{"formula": "BaMgCu2P2", "sg": "P-3m1, No. 164", "xc": "HSE12s", "G_Hill [GPa]": 39.50, "Hill Young's modulus EH [GPa]": 100.5, "single-crystal elastic constant C11 [GPa]": 160.2, "single-crystal elastic constant C12 [GPa]": 44.71, "single-crystal elastic constant C13 [GPa]": 39.76, "single-crystal elastic constant C33 [GPa]": 107.4}
{"formula": "HfIrAg2", "sg": "P4/mmm, No. 123", "xc": "r2SCAN meta-GGA", "density of states N(E) averaged over approximately EF ± 0.2 eV [states/eV per atom]": 0.726, "average vF [10⁵ m/s]": 3.765, "ħω_p (directional average) [eV]": 4.798, "Drude plasma frequency for light polarized in the basal plane [eV]": 5.014, "free-carrier plasma energy in the c direction [eV]": 4.333, "direction-averaged ρλ [10⁻¹⁶ Ω m²]": 10.90}
{"formula": "LaYSbN2", "sg": "I4mm, No. 107", "xc": "DFT (PBEsol)", "remark": "doubtful: the cell is unstable against strain in DFT", "single-crystal elastic constant C11 [GPa]": 37.12, "single-crystal elastic constant C12 [GPa]": 144.2, "single-crystal elastic constant C13 [GPa]": 33.54, "single-crystal elastic constant C33 [GPa]": 55.34, "single-crystal elastic constant C44 [GPa]": 5.75}
{"formula": "ordered Sn0.5Ge0.25Si0.25", "sg": "C2, No. 5", "case": "-1.2% uniaxial strain along [100]", "xc": "LAK", "cell volume per atom [Å³/atom]": 29.0}
{"formula": "B2CTe", "sg": "I-42d, No. 122", "xc": "DFT-LDA", "single-crystal elastic constant C44 [GPa]": 182.8, "Hill-averaged Poisson ratio": 0.174, "vL (polycrystal) [km/s]": 7.970, "polycrystalline transverse sound velocity [km/s]": 5.006, "ΘD (elastic) [K]": 737.4}
{"formula": "RuB", "sg": "P-6m2", "xc": "optB88-vdW", "basal-plane ρλ [10⁻¹⁶ Ω m²]": 8.059, "(ρλ)_c [10⁻¹⁶ Ω m²]": 25.22}
{"formula": "Cd5SSe2Te2", "sg": "R3m, No. 160", "xc": "DFT (PBEsol)", "compression modulus [GPa]": 66}
{"formula": "BaCuZnGa2", "sg": "I-4m2", "xc": "HSE06 hybrid DFT", "compression modulus [GPa]": 51}
{"formula": "RbKNaSb", "sg": "P6_3mc, No. 186", "xc": "DFT (PBEsol)", "ΘD (elastic) [K]": 173.1}
{"formula": "ordered Sr0.25Ba0.75S", "sg": "P4/mmm, No. 123", "xc": "r2SCAN meta-GGA", "remark": "doubtful", "CBM effective mass [mₑ]": 0.45}
{"formula": "ZrTi2Ru", "sg": "P4/mmm", "xc": "DFT (PBEsol)", "single-crystal elastic constant C13 [GPa]": 91.73, "single-crystal elastic constant C33 [GPa]": 204.3, "single-crystal elastic constant C44 [GPa]": 69.77, "ħω_p (directional average) [eV]": 4.657, "Drude plasma frequency for light polarized in the basal plane [eV]": 5.029, "free-carrier plasma energy in the c direction [eV]": 3.803}
{"formula": "Sr2Zn4AlGaGe2", "sg": "Amm2, No. 38", "xc": "PBEsol+D3(BJ)", "theoretical Eg [eV]": 0.00}
{"formula": "RbNaZn2P2", "sg": "P4mm, No. 99", "xc": "r²SCAN+D4", "remark": "doubtful", "ε∞ (isotropic average)": 7.485, "n∞ (orientational average)": 2.736}
{"formula": "wurtzite cadmium monosulfide", "case": "-1% uniaxial strain along [0001]", "lab value": "unstrained CdS (P63mc): band gap 2.5 eV", "xc": "HSE06 hybrid DFT", "theoretical direct band gap [eV]": 2.251}
{"formula": "Ge2HfO4", "sg": "P4_2/mbc, No. 135", "xc": "DFT (PBEsol)", "G_Hill [GPa]": 22.35, "Hill Young's modulus EH [GPa]": 60.38, "single-crystal elastic constant C11 [GPa]": 71.98, "single-crystal elastic constant C12 [GPa]": 69.01, "single-crystal elastic constant C13 [GPa]": 38.75}
{"formula": "hafnium germanate", "sg": "C222_1, No. 20", "xc": "MACE-MPA-0 (machine-learned potential)", "formation energy per atom [eV per atom]": -2.61}
{"formula": "chalcopyrite copper thiogallate", "sg": "I-42d, No. 122", "case": "+1.5% biaxial strain in the (001) plane, other dimensions held", "xc": "DFT (PBEsol)", "lowest Γ-point phonon frequency excluding acoustic modes (imaginary reported as negative) [cm^-1]": 83.98}
{"formula": "ordered Cd0.75Zn0.25O", "sg": "Cmmm, No. 65", "xc": "MACE-MPA-0 (machine-learned potential)", "cell volume per atom [Å³/atom]": 12.8}
{"formula": "Hf2TaReS4Se4", "sg": "C2/m, No. 12", "xc": "r²SCAN+D3(BJ)", "cell volume per atom [Å³/atom]": 21.4}
{"formula": "BaAgP", "sg": "P63/mmc", "xc": "r2SCAN meta-GGA", "lowest Γ-point phonon frequency excluding acoustic modes (imaginary reported as negative) [cm^-1]": 69.14, "Tr(κL)/3 at room temperature [W m-1 K-1]": 3.830, "lattice thermal conductivity perpendicular to the c axis at room temperature [W m-1 K-1]": 3.771, "c-axis lattice thermal conductivity at room temperature [W m-1 K-1]": 3.947, "average lattice thermal conductivity of the isotopically pure crystal at room temperature [W m-1 K-1]": 3.868}
{"formula": "ordered CuS0.5Te0.5", "sg": "R3m, No. 160", "xc": "DFT (PBEsol)", "formation energy per atom [eV per atom]": -0.09}
{"formula": "Cu2ZnSnSe3Te", "sg": "Cm", "case": "-2.4% biaxial strain in the (001) plane", "xc": "r2SCAN meta-GGA", "cell volume per atom [Å³/atom]": 23.9}
{"formula": "AlBP2", "sg": "R3m, No. 160", "case": "at 6 GPa", "xc": "PBEsol+D3(BJ)", "cell volume per atom [Å³/atom]": 14.7}
{"formula": "ordered MgSe0.5Te0.5", "sg": "R-3m, No. 166", "case": "at 4 GPa", "xc": "DFT-LDA", "cell volume per atom [Å³/atom]": 21.0}
{"formula": "BAl2N3", "sg": "Cc, No. 9", "xc": "r2SCAN meta-GGA", "mean B-site bond distance (CN = 4) [angstrom]": 1.631}
{"formula": "Li2AlIrO4", "sg": "P2/m, No. 10", "case": "+1% biaxial strain in the (100) plane", "xc": "vdW-DF-cx", "theoretical Eg [eV]": 1.46}
{"formula": "galena (PbS)", "sg": "Fm-3m", "case": "-0.5% uniaxial strain along [110]", "lab value": "unstrained PbS (Fm-3m): volume 26.06 Å³/atom (250 K, diffraction)", "xc": "DFT-LDA", "cell volume per atom [Å³/atom]": 25.0}
{"formula": "RuB2", "sg": "Pmmn", "case": "+2.25% shear strain between [001] and [100]", "xc": "DFT-LDA", "density of states N(E) averaged over approximately EF ± 0.2 eV [states/eV per atom]": 0.213, "strain energy per atom [meV per atom]": 1.334, "shearing stress [GPa]": 2.117}
{"formula": "tetragonal tungstia", "sg": "P4/ncc, No. 130", "case": "-1.5% uniaxial strain along [110]", "xc": "DFT (PBEsol)", "remark": "without LO-TO splitting", "top zone-centre optical mode [cm^-1]": 1060}
{"formula": "SrCa2SSe2", "sg": "Immm, No. 71", "xc": "r2SCAN meta-GGA", "static dielectric constant ε0": 11.2}
{"formula": "Nb3MoRu2", "sg": "P4/mmm, No. 123", "xc": "LAK", "remark": "doubtful: it includes the strain energy of another functional's geometry", "formation energy per atom [eV per atom]": -0.24}
{"formula": "TaPt", "sg": "Pmma, No. 51", "xc": "HSE06 hybrid DFT", "density of states N(E) averaged over approximately EF ± 0.2 eV [states/eV per atom]": 0.624, "average vF [10⁵ m/s]": 4.712}